## La2Ni2SnSiAs2 [P4mm]
PET-MAD-S 1.6 (machine-learned potential) results
volume per atom: 21.3 Å³ per atom

## GaCoF6 [R-3]
CHGNet 0.3.0 (machine-learned potential) results
volume per atom: 12.4 Å³ per atom

## RhCo3Ni2Ga6 [#139]
DFT-r2SCAN results
remark: doubtful
volume per atom: 12.2 Å³ per atom

## C6H10N4O [#2]
HSE06+D3 results
volume per atom: 10.0 Å³ per atom
lab value: volume 10.34 Å³/atom (123 K, diffraction)

## Ti8Ru3Cu5 [#99]
SevenNet-0 (machine-learned potential) results
volume per atom: 15.0 Å³ per atom

## Rh, +2% uniaxial strain parallel to [110]
CHGNet 0.3.0 (machine-learned potential) results
volume per atom: 14.3 Å³ per atom
lab value: unstrained Rh (Fm-3m): volume 13.75 Å³/atom (diffraction)

## Ag3Cd2AsO6 [#12]
DFT-PBEsol results
volume per atom: 13.9 Å³ per atom

## CaLaMg4Cu4 [#2]
DFT-PBEsol results
volume per atom: 21.0 Å³ per atom

## TaCrIr6 [#123]
DFT-r2SCAN results
volume per atom: 14.4 Å³ per atom

## W
vdW-DF2 results
volume per atom: 17.1 Å³ per atom
lab value: volume 15.85 Å³/atom (298 K, diffraction)

## sperrylite (PtAs2)
LAK results
volume per atom: 18.8 Å³ per atom
lab value: volume 17.70 Å³/atom (diffraction)

## CsHgTlCl6 [#149], +3% uniaxial strain parallel to [11-20]
DFT-r2SCAN results
volume per atom: 35.5 Å³ per atom

## Nd2S2Te [#139]
DFT-PBEsol results
volume per atom: 26.5 Å³ per atom
lab value: Nd2S2Te (P-3m1): volume 28.33 Å³/atom (diffraction)

## AuRh7 [Fm-3m]
DFT-PBEsol results
volume per atom: 13.9 Å³ per atom

## Mo3Te4 [#148], -2% uniaxial strain parallel to [0001]
DFT-HSE06 results
volume per atom: 25.6 Å³ per atom
lab value: unstrained Mo3Te4 (R-3): volume 24.94 Å³/atom (293 K, diffraction)

## Fe6GaGe [P-6m2]
PET-OMat-S (machine-learned potential) results
volume per atom: 12.1 Å³ per atom

## CuSbSeTe [#166]
r2SCAN+D3(BJ) results
volume per atom: 25.3 Å³ per atom

## Pb2SiC [#160], at 1 gigapascals
HISS results
volume per atom: 21.0 Å³ per atom

## Rb2BaIrO4 [#115]
DFT-r2SCAN results
volume per atom: 18.9 Å³ per atom

## Ti3AlN2 MAX phase
SevenNet-l3i5 (machine-learned potential) results
volume per atom: 12.0 Å³ per atom

## RuPd2NiSi4 [#6]
DFT (LDA) results
volume per atom: 13.3 Å³ per atom

## ZrMnSb [P4/nmm]
DFT-PBEsol results
volume per atom: 18.4 Å³ per atom

## CoAuCu3In [P3m1]
DFT-PBEsol results
volume per atom: 13.6 Å³ per atom

## RuNi4Al5 [#123]
SevenNet-l3i5 (machine-learned potential) results
volume per atom: 12.5 Å³ per atom

## Mo8Co [#139]
DFT-PBEsol results
volume per atom: 14.9 Å³ per atom

## Ti4N2O5 [#108]
MACE-MPA-0 (machine-learned potential) results
volume per atom: 10.0 Å³ per atom

## Ca2Sr2SiGe [#115]
DFT-r2SCAN results
volume per atom: 34.0 Å³ per atom

## Y2Co2CIn2 [#12], at 5 gigapascals
DFT-r2SCAN results
volume per atom: 17.8 Å³ per atom

## NbMoIr2Co4 [Amm2]
DFT-HSE06 results
remark: doubtful
volume per atom: 13.7 Å³ per atom

## C10H4F3NO2S [P21/c], at 6 GPa
rVV10 results
volume per atom: 8.9 Å³ per atom
lab value: C10H4F3NO2S (P21/c) at ambient pressure: volume 11.35 Å³/atom (120 K, diffraction)

## CaPt2AlGa [#129]
MS-B86bl results
volume per atom: 18.6 Å³ per atom

## TaV2P3 [Immm], at 3 GPa
DFT-r2SCAN results
volume per atom: 14.4 Å³ per atom